Computed values

## SnIr<sub>6</sub>Hf in No. 123
PBEsol results
formation energy: -0.4 eV/atom

## Cu<sub>7</sub>Ag in No. 187
r²SCAN results
lattice constant a: 4.119 Å
lattice constant c: 7.349 Å
density: 8.500 g/cm³
mean distance to the nearest neighbour: 2.371 Å

## RuCu4Ni4 in I4/mmm
PBEsol results
magnetic moment: 0.4 μB/atom

## Nb<sub>2</sub>FeCa<sub>3</sub>O<sub>9</sub> in No. 164
sX-LDA results
magnetic moment: 0.3 μB/atom

## Co<sub>6</sub>NbTi<sub>5</sub> in No. 71
LDA results
density of states within about 0.4 eV of the Fermi level: 0.930 states/eV per atom

## SnFeLaBaO<sub>6</sub> in No. 7, at the lattice parameters of SrLaFeSnO<sub>6</sub>
PET-OMat-S (machine-learned potential) results
bulk modulus: 170 GPa

## VTiO<sub>4</sub> in No. 26
PBEsol results
volume: 11 Å³/atom

## SnCaSb<sub>2</sub>O<sub>8</sub> in No. 65
GW (G₀W₀@r²SCAN) results
calculated smallest direct gap: 2.807 eV

## Mn2Fe4PdNi5 in Pmm2
PBEsol results
formation energy: 0.0 eV/atom

## Ru<sub>4</sub>Co<sub>5</sub> in No. 139
r²SCAN results
density: 10.41 g/cm³
mean distance to the nearest neighbour: 2.539 Å
lattice constant a: 7.741 Å
lattice constant c: 3.721 Å
mean distance from the Ru site to its 12 nearest neighbours: 2.610 Å

## Pb<sub>2</sub>Te<sub>3</sub> in No. 15
r²SCAN results
hole mass (harmonic mean over directions): 0.192 m_e

## Ga<sub>4</sub>Cu<sub>2</sub>S<sub>6</sub>IBr in No. 1, external pressure of 1.5 GPa
PBEsol results
volume: 21 Å³/atom

## niobium pentoxide in No. 51, (001) biaxial strain, ε = +2%
PBEsol results
calculated smallest direct gap: 1.934 eV
measured: unstrained Nb2O5 (orthorhombic, Pbam): band gap 3.5 eV

## IrCr<sub>5</sub> in No. 123, external pressure of 4 GPa
r²SCAN results
remark: doubtful
calculated band gap: 0.0 eV

## potassium pentasulfide in No. 12
MACE-MPA-0 (machine-learned potential) results
bulk modulus: 17 GPa

## HgLiKAs in No. 160
r²SCAN results
formation energy: -0.4 eV/atom

## mercury telluride in No. 136
r²SCAN results
volume: 38 Å³/atom
measured: HgTe (F-43m): volume 33.50 Å³/atom (diffraction)

## SnCr<sub>2</sub>CoO<sub>6</sub> in No. 146, at the lattice parameters of MnCr<sub>2</sub>SnO<sub>6</sub>
HSE06 results
largest spin moment on one atom: 2.910 μB

## MoWNb<sub>2</sub>O<sub>8</sub> in No. 65
HSE06 results
magnetic moment: 0.2 μB/atom

## GaZr<sub>5</sub>HfSb<sub>2</sub> in No. 38, (001) biaxial strain, ε = -3%
r²SCAN results
density of states within about 0.2 eV of the Fermi level: 0.320 states/eV per atom
energy relative to the unstrained cell: 27.14 meV/atom
mean in-plane stress, positive in tension: -6.787 GPa

## SnPbCu<sub>2</sub>La<sub>2</sub> in No. 187, (0001) biaxial strain, ε = +0.8%
PET-OMAD-S (machine-learned potential) results
remark: doubtful: it relaxed to a cell whose proportions differ from the given one's by over 8%
energy relative to the unstrained cell: 1.208 meV/atom
mean in-plane stress, positive in tension: 1.028 GPa

## Hf2Ni3CuGa2 in P3m1, -1.5% uniaxial strain along [0001]
r²SCAN results
density of states within about 0.2 eV of the Fermi level: 0.369 states/eV per atom
energy relative to the unstrained cell: 2.545 meV/atom
uniaxial stress, positive in tension: -3.768 GPa

## HgAgKS<sub>2</sub> in No. 12, (010) biaxial strain, ε = -1.5%
r²SCAN results
electron effective mass: 0.21 m_e

## GaInNSb in No. 156, external pressure of 3 GPa
PBEsol results
calculated band gap: 0.0 eV

## SrTiH4 in R-3m
r²SCAN results
elastic constant C33: 175.6 GPa
elastic constant C44: 51.89 GPa
Poisson's ratio (Hill average): 0.266
longitudinal speed of sound in a polycrystal: 5.866 km/s
transverse speed of sound in a polycrystal: 3.313 km/s
elastic Debye temperature: 498.0 K

## In<sub>2</sub>B<sub>4</sub>P<sub>3</sub>Sb<sub>3</sub> in No. 156
r²SCAN results
calculated band gap: 0.0 eV

## CH4N2Se in Pnma
HSE06+D3 results
volume: 12 Å³/atom

## Co<sub>5</sub>Cr<sub>2</sub>Ta in No. 65
SOGGA results
density of states within about 0.2 eV of the Fermi level: 1.142 states/eV per atom

## Pt<sub>3</sub>TiSiGe in No. 187
SCAN results
magnetic moment: 0.1 μB/atom

## C<sub>12</sub>H<sub>12</sub>N<sub>2</sub>Te<sub>2</sub> in No. 2, -1.2% [001] uniaxial strain
rVV10 results
remark: doubtful: the cell may not be fully relaxed
electron effective mass: 1.00 m_e

## ScTaPt4Ga2 in P-6m2, at 9 GPa
optB88-vdW results
density of states within about 0.2 eV of the Fermi level: 0.442 states/eV per atom

## Hf3Co6B3Si2Ge in Fmm2, -2.25% biaxial strain in the (001) plane
r²SCAN results
longest distance from Hf to its first shell of neighbours: 3.108 Å
strain normal to the (001) plane: 2.038 %